* GaB3N4 [Pm]: r²SCAN+SOC (remark: doubtful: it includes the strain energy of another functional's geometry) ΔH_f -0.8 eV/atom
* AgPt [P4/nmm], on the lattice of RuPt: r²SCAN electronic density of states near the Fermi level (within about 0.2 eV) 0.687 states/eV per atom, Fermi velocity averaged over the Fermi surface 5.051 10⁵ m/s, unscreened plasma energy averaged over polarisation directions 6.758 eV, ω_p (basal plane) 7.498 eV, product of resistivity and electron mean free path, averaged over directions 8.075 10⁻¹⁶ Ω m², resistivity–mean free path product in the basal plane 6.574 10⁻¹⁶ Ω m²
* H2As2ZrO6 [No. 164]: rVV10 lowest optical phonon frequency at Γ (imaginary shown as negative) -100.0 cm⁻¹
* Al4N2PSb [No. 6], ε = +1.5% along [001], all other strain components zero: r²SCAN electronic density of states near the Fermi level (within about 0.2 eV) 0.107 states/eV per atom, E_strained − E_unstrained 1.933 meV per atom, σ_uniaxial (tensile > 0) 2.536 GPa
* HgZn5S6 [No. 21]: r²SCAN average electron effective mass 0.18 m₀
* indium(II) sulfide [No. 166], -2% (0001) biaxial strain: B1WC theoretical smallest direct gap 1.994 eV; vs experiment: unstrained InS (Pnnm): smallest direct gap = 2.44 eV (single crystal, 300 K, optical measurements)
* LuScAs2O8 [No. 119], +4.5% shear deformation between [001] and [100]: HSE theoretical E_gap 5.9 eV
* magnesium dioxide [No. 58]: GGA-PBEsol lattice thermal conductivity (κ_xx + κ_yy + κ_zz)/3 at 300 K 39.55 W m-1 K-1, isotopically pure lattice thermal conductivity κ_pure at 300 K, averaged over x, y and z 41.59 W m-1 K-1
* BaCu2Bi2 [No. 129]: LDA (VWN) (remark: doubtful) electronic density of states near the Fermi level (within about 0.2 eV) 0.368 states/eV per atom
* NbV2Mo [F-43m]: DFT-LDA electronic density of states near the Fermi level (within about 0.2 eV) 1.261 states/eV per atom, Fermi velocity averaged over the Fermi surface 4.451 10⁵ m/s
* InTe [Fm-3m], +1.2% biaxial strain in the (111) plane: rSCAN electronic density of states near the Fermi level (within about 0.2 eV) 0.491 states/eV per atom, Fermi velocity averaged over the Fermi surface 9.273 10⁵ m/s, E_strained − E_unstrained 1.731 meV per atom, average in-plane stress (tensile positive) 0.738 GPa
* ZrSe [P63/mmc]: GGA-PBEsol ΔH_f -1.4 eV/atom
* Y2C3N6 [No. 12]: rVV10 volume per atom 13 Å³ per atom
* Cs2AgTaSe4 [No. 70], uniaxial strain ∥ [010]: -1%: optPBE-vdW volume per atom 36 Å³ per atom
* ZrMoS4 [No. 6]: HSE12 (remark: doubtful) theoretical E_gap 0.3 eV
* Zr3AuN [No. 221]: r²SCAN ΔH_f -1.1 eV/atom